Computed values

Within GGA-PBEsol, Al5BN3P3 (space group Cm) is found to have an atomic volume of 13.8 Å^3/atom. Within PET-MAD-S 1.6 (machine-learned potential), PtNiGeSi (space group Pm) (biaxial ε_∥ = +2.4%, (001) plane) is found to have an atomic volume of 14.5 Å^3/atom. Within GGA-PBE, ordered Hf0.25Zr0.75O2 (space group P-4m2) (under uniaxial strain of +1.6% in the [110] direction) is found to have an atomic volume of 11.6 Å^3/atom. Within LDA, alpha-PbO2 (space group Pbcn) (-1% biaxial strain in the (100) plane) (remark: doubtful: it relaxed to a cell whose proportions differ from the given one's by over 8%) is found to have an atomic volume of 12.8 Å^3/atom. As measured, unstrained PbO2 (Pbcn) has a volume of 13.49 Å³/atom (diffraction). CoPd (space group Cmmm) was studied in SevenNet-l3i5 (machine-learned potential), where its atomic volume equals 13.4 Å^3/atom. Within GFN1-xTB (tight binding), Bi3Te2Se (space group P3m1) is found to have an atomic volume of 29.5 Å^3/atom. Within GGA-PBEsol, Cu3Au-type VPt3 is found to have an atomic volume of 14.5 Å^3/atom. In experiments on VPt3 (Pm-3m), the volume is 14.59 Å³/atom (diffraction). galena (lead sulphide) (space group Fm-3m) (at 8 GPa) was studied in SevenNet-0 (machine-learned potential), where its atomic volume equals 24.0 Å^3/atom. When PbS (Fm-3m) at ambient pressure is measured, the volume is 25.91 Å³/atom (150 K, diffraction). ordered RuSn0.25Si0.75 (space group R3) was studied in GGA-PBE, where its atomic volume equals 14.5 Å^3/atom. Within GGA-PBE, C54 titanium disilicide (space group Fddd) (at 4 GPa) is found to have an atomic volume of 13.9 Å^3/atom. When TiSi2 (Fddd) at ambient pressure is measured, the volume is 14.14 Å³/atom (diffraction). cubic perovskite caesium cadmium chloride (biaxial ε_∥ = +3%, (001) plane) was studied in r2SCAN+D3(BJ), where its atomic volume equals 29.8 Å^3/atom. In experiments on unstrained CsCdCl3 (Pm-3m), the volume is 28.12 Å³/atom (diffraction). Ba2ZrSnO6 (space group P4/mmm) (-1% uniaxial strain along [110]) was studied in rigid-ion Morse (force field), where its atomic volume equals 14.3 Å^3/atom.